DFT results

* SnSi7 [R3]: PET-OMat-S (machine-learned potential) average volume per atom 19.8 Å³ per atom
* Sr2GaO4 [I4/mmm]: HSE12s (remark: doubtful: the average over energy may be far from the value at the Fermi level itself, and can even change the other way) density of states within about 0.2 eV of the Fermi energy 0.750 states/eV per atom
* L12 VPd3: optB88-vdW average volume per atom 14.7 Å³ per atom [experiment: VPd3 (I4/mmm): volume = 14.34 Å³/atom (diffraction)]
* Ag-Cu-In compound AgCuIn4 [P4/mmm]: WC (remark: doubtful: it includes the strain energy of another functional's geometry) formation energy per atom -0.04 eV per atom
* Pd-In-Ni-Sn compound PdInNiSn2 [P3m1], fixed PdAuNiSn2 cell: DFT (r2SCAN) density of states within about 0.2 eV of the Fermi energy 0.443 states/eV per atom
* IrF3 (iridium fluoride) [R-3c]: DFT (r2SCAN) c44 53.85 GPa, ν_VRH 0.312, isotropic aggregate VP 3.571 km/s, polycrystalline shear wave velocity 1.865 km/s, Debye temperature from elastic constants 270.1 K
* Mg2ZnO3 (magnesium zinc oxide) [I4/mmm]: DFT (PBEsol) average volume per atom 9.5 Å³ per atom
* PbSnSSe [R3m], +1.6% uniaxial strain along [1-100]: r²SCAN+rVV10 calculated Eg 0.16 eV